First-principles data

We ran r²SCAN on vanadium nitride (I41md) and found that its cell volume per atom is 8.5 Å^3/atom. Measurements on VN (Fm-3m) find a volume of 8.77 Å³/atom (diffraction).

We ran r²SCAN on Cs2LuScO4 (P-3m1) and found that its cell volume per atom is 16.9 Å^3/atom.